GLLB-SC predicts that SiO$_2$ (Ima2) (-1.6% biaxial strain in the (001) plane) has a m$_e$* of 0.66 mₑ. Measurements on SiO2 (amorphous) find an electron mass of 0.5 m_e (film, tunnelling effective mass, thermally grown thin oxide, Fowler-Nordheim tunnelling).

LDA gives WSTe (R3m) a computed minimum direct band gap of 1.369 eV.

LDA gives GaInSb2 (P3m1) (+2% biaxial strain in the (0001) plane, other dimensions held) (remark: doubtful) an energy relative to the unstrained structure of 8.552 meV/atom.

r2SCAN+rVV10 predicts that Ge$_4$STe$_3$ (Pm) (+4.5% biaxial strain in the (010) plane) (remark: doubtful) has an energy relative to the unstrained structure of 12.12 meV/atom.

PBEsol predicts that TiO2 (P3121) has an a-axis lattice constant of 5.712 angstrom, a cell parameter along the c axis of 6.273 angstrom, a density ρ of 2.244 g cm⁻³, an average nearest-neighbor distance of 1.808 angstrom, a smallest first-neighbour distance of oxygen of 1.808 angstrom and a longest O–neighbour distance in the first coordination sphere of 1.808 angstrom. In the lab, TiO2 (rutile, P42/mnm) shows a density of 4.23 g/cm³ (natural mineral).

GW (G0W0 from LDA) predicts that cubic TiSrO$_3$ (Pm$\bar{3}$m) (+1.2% uniaxial strain along [111]) has a computed energy band gap of 3.42 eV. When unstrained TiSrO3 (cubic perovskite, Pm-3m) is measured, the band gap is 3.3 eV (indirect, approximate).

PBE gives BiScO$_3$ (P6$_3$/mmc) an average volume per atom of 15.6 Å³/atom. In experiments on BiScO3 (C2), the volume is 13.73 Å³/atom (diffraction).

r2SCAN+rVV10 gives CdSnS$_2$ (P4mm) (at 2 GPa) a computed energy band gap of 0.00 eV.

PET-OMat-S+D3(BJ) (machine-learned potential) predicts that NbTaSb$_2$ (Cc) has an average volume per atom of 20.8 Å³/atom.

r2SCAN+rVV10 gives ZnPbSeTe (P3m1) (on the lattice of PbCdSeTe) (remark: doubtful) a m$_e$* of 0.20 mₑ.

HSE06@PBE predicts that KLiHI (P4mm) (+1.5% biaxial strain in the (100) plane) has a computed minimum direct band gap of 4.669 eV.

PBE+rVV10L gives HfZrCa$_2$O$_6$ (Fm$\bar{3}$m) (on the lattice of Sr2ZrHfO6) a m$_e$* of 0.52 mₑ.

PBEsol gives NiPt$_2$Co (Cmmm) an electronic density of states near the Fermi level (within about 0.2 eV) of 1.213 states/eV per atom, a mean Fermi velocity ⟨v$_F$⟩ of 3.077 10⁵ m/s, a spin polarisation of the electronic states near the Fermi level of -61.57 % and a largest atomic spin magnetic moment of 1.972 μB.

WC predicts that Zr$_2$CaSrO$_6$ (I$\bar{4}$2m) has an average volume per atom of 13.4 Å³/atom.

LDA gives In$_4$NPAs$_2$ (R3m) (remark: doubtful: it includes the strain energy of another functional's geometry) a ΔE$_f$ of -0.09 eV atom⁻¹.

vdW-DF-cx gives Ti$_3$Zr$_3$Hf$_2$N$_8$ (P2/m) (-4.5% biaxial strain in the (001) plane, other dimensions held) a computed energy band gap of 0.00 eV.

LDA predicts that A15 Nb$_3$Si (Pm$\bar{3}$n) (remark: doubtful) has a N(E$_F$) of 1.263 states/eV per atom.

vdW-DF-cx gives Sc$_3$GaN$_4$ (P$\bar{6}$m2) a computed energy band gap of 1.22 eV.

AM05 gives a two-dimensional structure of InS (-2.4% uniaxial strain along a shortest lattice vector) a m$_e$* of 0.25 mₑ.

PBE predicts that Ge$_5$HfN$_8$ (Pm) (remark: doubtful) has a ΔE$_f$ of -0.18 eV atom⁻¹.

r2SCAN+rVV10 gives Mo$_3$WSe$_2$Te$_6$ (P3m1) (+2.4% biaxial strain in the (0001) plane) an energy relative to the unstrained structure of 14.32 meV/atom and a ⟨σ$_∥$⟩ (tension positive) of 3.791 GPa.

MACE-MPA-0+D3(BJ) (machine-learned potential) predicts that W3MoS7Se (P3m1) (-1.5% uniaxial strain along [1-100]) has an energy relative to the unstrained structure of 3.166 meV/atom and a σ (uniaxial, tension positive) of -3.760 GPa.

PBEsol predicts that ZrNbC$_2$ (P4/mmm) (remark: without LO-TO splitting) has a top zone-centre optical mode of 629 cm^-1.

PET-MAD-S 1.6+D3(BJ) (machine-learned potential) predicts that Al$_2$O$_3$ (R3m) (+1.6% uniaxial strain along [0001]) has an energy relative to the unstrained structure of 2.728 meV/atom and a σ (uniaxial, tension positive) of 6.130 GPa.